compound	symmetry	case	theory	result	observed
Be2Hg3Se4Te	Imm2	-	MVS	theoretical Eg 1.16 eV	-
silver nickel fluoride (Ag3Ni2F7)	I4/mmm	under 16 GPa	PBEsol	theoretical Eg 0.00 eV	-
ScBi2S4Cl	C2/m	-	PET-OMAD-S (machine-learned potential)	lowest optical-branch frequency at the BZ center (negative for an imaginary mode) 40.31 cm⁻¹	-
Ca3SeTe2	P-3m1	with the lattice vectors of Ca3STe2	LDA	hole effective mass mh* harmonically averaged over directions 0.325 m0	-
SnSe (tin selenide)	P4/nmm	-	r2SCAN+rVV10	volume per atom 27.9 Å3/atom	SnSe (Fm-3m): volume 27.27 Å³/atom (diffraction)
CaAg2SnSe4	I-42m	on the lattice of CaAg2SnS4	PBEsol	electron effective mass 0.14 m0	-
lead tin selenide (PbSn5Se6)	C2/m	-	r2SCAN	ΔHf -0.45 eV atom⁻¹	-
NaCaCoH6	F-43m	-	MACE-MPA-0 (machine-learned potential)	volume per atom 9.5 Å3/atom	-